1. SnGe₃Se₄ in P2₁/m, sheet, 2-layer-thick film: hybrid DFT (HSE06) E_vac − E_VBM 4.9 eV
2. Mo₂S₃Se in Pmm2, substitutional antimony on the selenium site (Sb(Se)), substitution level 1/4: PBE+D3(BJ) cell length a 3.179 Å, unit-cell edge length b 12.42 Å, length of lattice vector c 5.502 Å, average distance from the dopant site to its 3 nearest neighbors 2.764 Å, atomic volume change ΔΩ/Ω0 1.206 %
3. WReS₄, sheet: revPBE work function 4.1 eV
4. w-BN(11-20) surface, 12.8 Å thick film: non-SCC DFTB+LJ (tight binding) calculated Eg (direct) 4.579 eV; vs observed: BN (hexagonal (layered), P63/mmc): smallest direct gap = 6.42 eV (film, 300 K, photocurrent excitation spectroscopy)
5. L12 CdPt₃(111) surface, 4.6 Å thick film: DFT (r2SCAN) mean nearest-neighbor separation 2.752 Å, slab thickness d between the centres of the outermost atoms 3.025 Å, minimum interatomic distance 2.711 Å
6. NiTeSe in P3m1, neutral interstitial hydrogen atom (Hᵢ), 27-atom supercell, referenced to the pure elements: PET-OMat-S (machine-learned potential) (remark: doubtful: it includes the strain energy of another functional's geometry) energy of formation 0.7 eV
7. CuAg in R-3m: WC (remark: doubtful: it includes the strain energy of another functional's geometry) formation energy per atom 0.2 eV atom⁻¹
8. C49 HfSi2 in Cmcm, (110) surface, 14.3 Å film: DFT (r2SCAN) density of states N(E) averaged over approximately EF ± 0.2 eV 0.299 states/eV per atom